{"formula": "SnCdP2 chalcopyrite", "case": "Mg on the Sn site, 1 in 8", "xc": "GAM", "theoretical largest spacing between adjacent energy levels near the Fermi level [eV]": 0.878, "theoretical HOMO-LUMO gap [eV]": 0.000, "observed": "undoped SnCdP2 (chalcopyrite, I-42d): band gap = 1.17 eV (direct, lowest interband transition A)"}
{"formula": "CdBaP2O7", "sg": "P-1", "case": "S on the O site (site 2 of 7), 1 in 28", "xc": "r2SCAN+D3(BJ)", "theoretical largest spacing between adjacent energy levels near the Fermi level [eV]": 4.142, "theoretical HOMO-LUMO gap [eV]": 4.142}
{"formula": "ordered WS1.4Se0.6", "sg": "Cm", "xc": "r2SCAN+D3(BJ)", "theoretical largest spacing between adjacent energy levels near the Fermi level [eV]": 1.138, "theoretical HOMO-LUMO gap [eV]": 1.138, "observed": "WS1.4Se0.6 (alloy, P63/mmc): optical gap = 1.81 eV (1 layer, micro-photoluminescence peak)"}
{"formula": "Bi2PdCs2", "sg": "C2/c", "xc": "rev-vdW-DF2", "theoretical largest spacing between adjacent energy levels near the Fermi level [eV]": 0.557, "theoretical HOMO-LUMO gap [eV]": 0.557}
{"formula": "YLuO3", "sg": "R-3", "case": "Sr substituting for Y, 1 in 6", "xc": "r2SCAN", "theoretical largest spacing between adjacent energy levels near the Fermi level [eV]": 4.644, "theoretical HOMO-LUMO gap [eV]": 0.000}
{"formula": "ordered W0.8Mo0.2S2", "sg": "R3m", "case": "P on the S site (site 5 of 10), 1 in 30", "xc": "LDA", "remark": "doubtful", "theoretical largest spacing between adjacent energy levels near the Fermi level [eV]": 0.389}
{"formula": "chalcopyrite AlCuTe2", "xc": "HSE12s", "theoretical largest spacing between adjacent energy levels near the Fermi level [eV]": 2.335, "theoretical HOMO-LUMO gap [eV]": 2.335, "observed": "band gap = 2.06 eV (chalcopyrite, 300 K)"}
{"formula": "Lu3YLa2O9", "sg": "P3m1", "xc": "HSE06", "theoretical largest spacing between adjacent energy levels near the Fermi level [eV]": 5.498, "theoretical HOMO-LUMO gap [eV]": 5.498}